DFT results

With PBEsol, we obtain for Al2BaPt (R3m) a volume per atom of 24.8 Å^3/atom. With SevenNet-0 (machine-learned potential), we obtain for AgFH5Sb (I4mm) a volume per atom of 12.9 Å^3/atom. With MACE-MPA-0 (machine-learned potential), we obtain for AsHf2P (R-3m) a volume per atom of 18.7 Å^3/atom. Calculations on FeNb3Ta2 (Cm) with PBEsol yield a volume per atom of 16.3 Å^3/atom. Calculations on Au2Ba5O8 (I4/mmm) with SevenNet-l3i5+D3(BJ) (machine-learned potential) yield a volume per atom of 17.8 Å^3/atom. Calculations on MgSe2Te2Zn3 (Pmm2) with PBEsol yield a volume per atom of 26.1 Å^3/atom. With optB86b-vdW, we obtain for antimony selenobromide (P3m1) a volume per atom of 29.7 Å^3/atom. Calculations on PScSr (P4/nmm) with r²SCAN+SOC yield a volume per atom of 28.6 Å^3/atom. With PET-MAD-S 1.6 (machine-learned potential), we obtain for Fr8HfZrTe8 (Amm2) a volume per atom of 53.1 Å^3/atom. Calculations on BaF6Re (R-3m) with HSE06 yield a volume per atom of 15.2 Å^3/atom. Calculations on InScYZn (P42/mmc) with HISS yield a volume per atom of 22.8 Å^3/atom. Calculations on CdTe (I4/m) with PET-OMAD-S+D3(BJ) (machine-learned potential) yield a volume per atom of 38.8 Å^3/atom. Experiment gives CdTe (F-43m) a volume of 34.01 Å³/atom (diffraction).